DFT results

At the HSE level, BaCdAl (#139) shows a theoretical E_gap of 0.00 eV.
According to GGA-PBEsol, RbLiGeF6 (#149) has a B_0 of 28 GPa.
According to PBEsol+DMFT, Nb2Mo (Cmcm) has a largest long-lived d-shell local moment in the paramagnetic state of 0.090 μ_B, a max. d-shell μ_inst of 1.744 μ_B and a quasiparticle mass enhancement 1/Z of 1.102.
At the SG4 level, cubic BaZrO3 ([110]–[001] shear strain: +4.5%) shows a theoretical E_gap of 2.96 eV. In experiments on unstrained BaZrO3 (perovskite, Pm-3m), the band gap is 5.0 eV (powder, optical spectroscopy).
According to DFT-LDA, CaTiIr2Ge (I-4m2) has a density of states within about 0.2 eV of the Fermi energy of 0.676 states/eV per atom.
According to mBEEF, SrCaGaSbO6 (#82) has an electron effective mass of 0.32 m_0.
According to PET-OMAD-S (machine-learned potential), InAl2P2Bi (P3m1) has a formation energy per atom of -0.17 eV per atom.
According to r²SCAN, Be2CuGaTe4 (#121) has a volume per atom of 24.9 Å³/atom.
According to r²SCAN, VW (Fd-3m) (+1.5% biaxial strain in the (111) plane, other dimensions held) has a density of states within about 0.2 eV of the Fermi energy of 0.952 states/eV per atom, a Fermi velocity averaged over the Fermi surface of 4.857 10⁵ m/s, a strain energy of 11.02 meV per atom and an average in-plane normal stress (+ tensile, − compressive) of 7.630 GPa.
At the SevenNet-l3i5 (machine-learned potential) level, BaSrPtZn (R3m) shows a Voigt–Reuss–Hill shear modulus of 4.47 GPa, a Young's modulus (Voigt–Reuss–Hill average) of 12.01 GPa, an elastic tensor component C11 of 50.85 GPa, an elastic tensor component C12 of 31.61 GPa, an elastic tensor component C13 of 1.98 GPa and an elastic tensor component C33 of 5.95 GPa.
According to WC, TaNbWMo (#216) has a density of states within about 0.2 eV of the Fermi energy of 0.624 states/eV per atom and a Fermi velocity averaged over the Fermi surface of 7.549 10⁵ m/s.
According to r²SCAN, PbTiTeO6 (#149) has a volumetric mass density of 6.274 g cm⁻³, an average nearest-neighbor distance of 2.006 Å, an a of 5.221 Å, a unit cell dimension c of 5.367 Å and a ⟨d⟩ from the Ti site to its 6 NNs of 1.970 Å.
According to RPA@r2SCAN, CaCo2SiSb (#107) has a formation energy per atom of -0.40 eV per atom.
At the HSE level, CuY3N (#221) shows a density of states within about 0.2 eV of the Fermi energy of 1.197 states/eV per atom, an elastic tensor component C11 of 68.22 GPa, an elastic tensor component C12 of 93.81 GPa and an elastic tensor component C44 of 29.34 GPa.
At the rVV10 level, Ge2Sn3S7Se3 (#156) shows a lowest zone-centre optic mode frequency (negative when imaginary) of 14.57 cm-1.
At the SCAN level, BaNa2Mg (#225) (cell parameters taken from BaCa2Mg) shows a density of states within about 0.2 eV of the Fermi energy of 0.993 states/eV per atom and a Fermi velocity averaged over the Fermi surface of 3.661 10⁵ m/s.